Computed values

Experimentally, AgAlS2 (I-42d) has a band gap of 3.13 eV (single crystal, room-temperature gap). At the HSE06 hybrid DFT level, AgAlS2 (P3m1) shows a computed lowest direct bandgap of 2.97 eV.
At the r2SCAN meta-GGA level, Zr3Te (I-4) shows a ρ0λ of 44.4 10⁻¹⁶ Ω m², a (ρλ)_min (best transport axis) of 40.8 10⁻¹⁶ Ω m², a worst-axis ρλ product of 53.6 10⁻¹⁶ Ω m² and a transport spin polarisation Pt (negative for minority spin) of 0.00 %.
According to r2SCAN meta-GGA, Bi3O3S (R-3) has a net spin moment of 0.00 μB/atom.
At the r2SCANh level, CdInAsS (R3m) shows an atomic volume of 26.9 Å3/atom.